BeLa<sub>2</sub>Sb<sub>2</sub>Te (#187) | HSE06@PBE | calculated smallest direct gap: 1.667 eV
Pt2Mo-type VNi2 (Immm), -0.75% biaxial strain in the (010) plane | DFT (PBEsol) | density of states within about 0.2 eV of the Fermi level: 0.841 states/eV per atom | mean Fermi velocity: 3.594 10⁵ m/s | energy relative to the unstrained cell: 0.903 meV/atom | mean in-plane stress, positive in tension: -1.709 GPa
K<sub>2</sub>TaNbO<sub>6</sub> (#99), +2% isotropic strain within the (001) plane | DFT (PBE) | energy relative to the unstrained cell: 11.28 meV/atom | mean in-plane stress, positive in tension: 6.941 GPa
Sn<sub>2</sub>S<sub>3</sub>Se (#11) | PBE+D3(BJ) | density: 4.923 g/cm³ | mean distance to the nearest neighbour: 2.604 Å | lattice constant a: 6.414 Å | lattice constant b: 3.708 Å | lattice constant c: 11.70 Å | β of the conventional cell: 90.05 °
KGaSe2 (I-42d), +2.4% biaxial strain in the (001) plane | RPBE | calculated smallest direct gap: 1.557 eV
SiGeO<sub>4</sub> (#216) | r2SCAN meta-GGA | lowest optical phonon at the zone centre (negative if imaginary): -125.5 cm⁻¹
CoRuNi<sub>2</sub>Ge<sub>4</sub> (#6) | DFT (PBEsol) | volume: 13.4 Å³/atom
Ge3Si5 (P3m1) | DFT (PBEsol) | volume: 21.1 Å³/atom
Y<sub>2</sub>ZrO<sub>5</sub> (#15) | SCAN (remark: doubtful: it includes the strain energy of another functional's geometry) | formation energy: -3.88 eV/atom
BP, two-dimensional (2D) nanosheet | RPBE | calculated smallest direct gap: 0.948 eV
V3Fe3Sn2 (P-6m2), +4.5% uniaxial strain along [0001], other dimensions held | DFT (PBE) | mean distance to the nearest neighbour: 2.556 Å | shortest distance from Fe to its first shell of neighbours: 2.460 Å | longest distance from Fe to its first shell of neighbours: 3.097 Å
W<sub>2</sub>SSe<sub>3</sub> (#156), uniaxial strain ∥ [1-100]: +1.5% | GFN1-xTB (tight binding) | calculated smallest direct gap: 1.569 eV
Mg<sub>2</sub>AgSn<sub>2</sub> (#141), +0.75% isotropic strain within the (100) plane | DFT (PBEsol) | density of states within about 0.2 eV of the Fermi level: 0.421 states/eV per atom | mean in-plane stress, positive in tension: 0.698 GPa
fluorite-type CoSi<sub>2</sub> | DFT-LDA | volume: 12.3 Å³/atom; vs expt.: volume = 12.87 Å³/atom (diffraction)
GaCu2InO4 (P-3m1) | MACE-MPA-0 (machine-learned potential) | volume: 12.9 Å³/atom
Ruddlesden–Popper Ba<sub>3</sub>Zr<sub>2</sub>O<sub>7</sub> | DFT (PBE) (remark: doubtful: it includes the strain energy of another functional's geometry) | formation energy: -3.15 eV/atom